First-principles data

DFT (PBEsol) predicts that Bi1 Ca1 Li1 (P6_3/mmc, no. 194) has a density of 5.619 g/cm³, a mean distance to the nearest neighbour of 2.956 Å, a lattice constant a of 4.773 Å, a lattice constant c of 7.668 Å and a mean distance from the Ca site to its 12 nearest neighbours of 3.357 Å.
SevenNet-l3i5 (machine-learned potential) gives Cu2 S3 Sn1 (Immm, no. 71) (remark: without LO-TO splitting) a highest zone-center phonon frequency of 273 cm-1.
HSE06 hybrid DFT gives Ru2 Ta1 Zr1 (P4/mmm, no. 123) (+1.2% [100] uniaxial strain) a theoretical band gap of 0.00 eV.
evGW0@r²SCAN gives rock-salt YN (Fm-3m) (-1.5% biaxial strain in the (111) plane, other dimensions held) a theoretical smallest direct gap of 1.217 eV. In experiments on unstrained YN (Fm-3m), the smallest direct gap is 1.45 eV (powder, optical absorption edge).
DFT-LDA predicts that B2 Fe2 Ni1 (P4/mbm, no. 127) (remark: doubtful) has a bulk modulus of 320 GPa.
r2SCAN meta-GGA predicts that Ga1 N2 Y1 (P-3m1, no. 164) has an onset of strong absorption (10 per μm) of 2.072 eV, a reflectance at 589 nm of 28.75 %, a refractive index at 589 nm of 3.231, an extinction coefficient at 589 nm of 0.487, a refractive index at 193 nm of 2.382 and an extinction coefficient at 193 nm of 1.517.
DFT-LDA gives Na1 O6 Sb1 Sc2 (R3, no. 146) a theoretical band gap of 3.67 eV.
MACE-MPA-0 (machine-learned potential) predicts that Ag2 K2 S4 Ti1 (P2, no. 3) (ordering with C222 symmetry, 50% of pairs unlike) has a volume of 25.0 Å³/atom.
r²SCAN+D3(BJ) gives Rn (P6_3/mmc, no. 194) a mean electron effective mass of 0.32 m_e.
DFT (PBEsol) predicts that Na1 O6 Sn2 Y1 (P4/mmm, no. 123) has a mean electron effective mass of 0.23 m_e.
DFT (PBEsol) predicts that Al1 C2 Ge1 Ti4 (P-6m2, no. 187) has a formation energy of -0.84 eV/atom.
r²SCAN+D4 predicts that C8H4As2 (P2_1/c, no. 14) (remark: doubtful) has a mean electron effective mass of 1.64 m_e.